- Ni<sub>3</sub>Pd, (111) film, ~8 Å thick, outermost Ni replaced by Cu: DFT (PBE) mean distance to the nearest neighbour 2.548 Å, height between the outermost atoms 6.446 Å, distance from a replaced site to the nearest atom of the rest of the film 2.578 Å
- delafossite PtCoO<sub>2</sub>: DFT (PBEsol) lattice constant a 2.806 Å, lattice constant c 17.73 Å; vs experimental value: a = 2.82, c = 17.8 Å (delafossite)
- NiAuSn2 (space group P-3m1), (11-20) surface, 8.4 Å film: DFT (PBE) calculated band gap 0.00 eV
- V<sub>3</sub>Cr<sub>3</sub>Si<sub>2</sub> (space group R32, No. 155): SevenNet-0 (machine-learned potential) energy of formation -0.51 eV/atom
- α-lithium metaaluminate (space group R-3m, No. 166), neutral lithium vacancy, biaxial ε<sub>∥</sub> = -0.75% in (0001) ({111} in cubic indices), 28 atoms/cell, μ<sub>i</sub> from the pure elements: r2SCAN+D4 (remark: doubtful: it includes the strain energy of another functional's geometry) defect formation energy 5.53 eV
- InGaO<sub>3</sub> (space group R-3, No. 148), neutral gallium interstitial, supercell of 40 atoms: DFT (PBEsol) largest shift of a host atom 1.401 Å
- ordered Sn<sub>0.2</sub>Ge<sub>0.8</sub>Te (010) (space group Cm, No. 8), t<sub>film</sub> = 8.4 Å: DFT (PBE) electron affinity 4.00 eV
- ordered ZnSe<sub>0.5</sub>Te<sub>0.5</sub> (space group P3m1, No. 156): PET-MAD-S 1.6+D3(BJ) (machine-learned potential) shear modulus (Hill average) 26.09 GPa, Young's modulus (Hill average) 67.68 GPa, elastic constant C11 91.38 GPa, elastic constant C12 39.36 GPa, elastic constant C13 32.01 GPa, elastic constant C33 111.0 GPa
- ordered Ga<sub>0.8</sub>Al<sub>0.2</sub>N (space group I-4, No. 82): DFT (PBEsol) (remark: without LO-TO splitting) top optical phonon 698 cm-1
- TiMo<sub>5</sub> (100) (space group P2/m, No. 10), t<sub>film</sub> = 8.2 Å: EAM (force field) surface energy 2.59 J/m2
- Al<sub>2</sub>NP (11-20) (space group R3m, No. 160), t<sub>film</sub> = 3.4 Å: hybrid DFT (HSE06) electron affinity 2.87 eV
- zinc blende magnesium selenide (space group F-43m, No. 216), indium atom occupying a magnesium lattice site, sublattice concentration 1/27: DFT (PBE) (remark: doubtful: it includes the strain energy of another functional's geometry) substitution energy 2.38 eV
- PdAl<sub>2</sub> (311) (space group Fm-3m, No. 225), t<sub>film</sub> = 8.9 Å: DFT (PBEsol) surface energy 1.73 J/m2
- rock-salt LaAs (space group Fm-3m): DFT (r2SCAN) volume 29.8 Å³/atom; vs experimental value: volume 28.72 Å³/atom (diffraction)
- ordered CuBr<sub>0.5</sub>Cl<sub>0.5</sub> (space group Cm, No. 8): GFN1-xTB (tight binding) volume 22.6 Å³/atom
- zinc blende tantalum monocarbide: DFT (r2SCAN) (remark: doubtful: it includes the strain energy of another functional's geometry) energy of formation -0.26 eV/atom; vs experimental value: TaC (Fm-3m): formation enthalpy -35 kcal/mol, or -0.759 eV/atom (298 K)
- wurtzite cadmium telluride (space group P6<sub>3</sub>mc, No. 186), neutral tellurium vacancy, supercell of 36 atoms: hybrid DFT (HSE06) calculated widest gap near the Fermi level 1.865 eV, calculated gap between filled and empty levels 1.865 eV; vs experimental value: CdTe (P63mc): band gap 1.47 eV (film, UV-Vis absorption)
- YVO<sub>4</sub> (yttrium orthovanadate) (space group I4<sub>1</sub>/amd, No. 141), (110) surface, t<sub>film</sub> = 7.5 Å: DFT (PBEsol) calculated band gap 2.71 eV; vs experimental value: bulk YVO4 (zircon, I41/amd): band gap 3.8 eV (single crystal, optical absorption and reflectance)
- BaMgF<sub>2</sub>Cl<sub>2</sub> (space group Cm, No. 8), oxygen atom occupying a chlorine lattice site (site 2 of 4), sublattice concentration 1/8: PW91 calculated widest gap near the Fermi level 3.220 eV, calculated gap between filled and empty levels 1.394 eV
- PtAl, (001) film, ~10 Å thick, outermost Al replaced by Co: DFT (PBE) work function 4.91 eV
- MgZn4S5 (space group R3m), (11-20) surface, 3.8 Å film: DFT-LDA calculated smallest direct gap 2.730 eV
- ordered Sn<sub>0.125</sub>Si<sub>0.875</sub> (space group Cm, No. 8), neutral silicon vacancy (site 1 of 7), supercell size: 32 atoms, chemical potential limit: Si-rich: DFT (PBEsol) (remark: doubtful) defect formation energy 2.71 eV
- NaLiTa<sub>2</sub>O<sub>4</sub> (space group P-3m1, No. 164), ε<sub>biaxial</sub> = -0.8%, strain plane (0001): DFT (PBE) lattice constant a 2.918 Å, lattice constant c 11.20 Å
- FeNiB<sub>2</sub> (space group Pmn2<sub>1</sub>, No. 31), sulfur atom occupying a boron lattice site (next to 2 B, 3 Fe and 4 Ni), sublattice concentration 1/16: r2SCAN+rVV10 (remark: doubtful: it includes the strain energy of another functional's geometry) substitution energy 2.73 eV
- SnOS (space group P213), (001) surface, 5.7 Å film: HSE06@PBE calculated band gap 1.45 eV
- PtZnGa<sub>8</sub> (010) (space group C222, No. 21), t<sub>film</sub> = 5.8 Å: PET-MAD-S 1.6 (machine-learned potential) surface energy 0.78 J/m2
- FeCo2Ni2 (space group C2/m), (100) surface, 14.2 Å film: DFT (PBE) density of states within about 0.2 eV of the Fermi level 1.122 states/eV per atom, spin polarisation near the Fermi level -72.06 %, largest spin moment on one atom 2.741 μB
- orthorhombic platinum silicide (space group Pnma, No. 62): DFT (PBE) lattice constant a 5.657 Å, lattice constant b 3.635 Å, lattice constant c 5.978 Å; vs experimental value: a = 5.61, b = 3.6, c = 5.95 Å (powder, X-ray diffraction, on the paper's own axes)
- hexagonal Laves phase CaMg<sub>2</sub>, neutral calcium on the magnesium site (12-fold site), supercell size: 36 atoms, chemical potential limit: Mg-rich: PET-OMAD-S (machine-learned potential) defect formation energy 0.83 eV
- ordered Cd<sub>0.5</sub>Zn<sub>0.5</sub>S (space group P3m1, No. 156): PET-OMAD-S (machine-learned potential) volume 21.9 Å³/atom
- Zr4Al3 (space group Cmmm): rSCAN density of states within about 0.4 eV of the Fermi level 0.529 states/eV per atom
- CsKCd<sub>2</sub>Cl<sub>6</sub> (space group Fm-3m, No. 225): DFT (PBEsol) volume 27.9 Å³/atom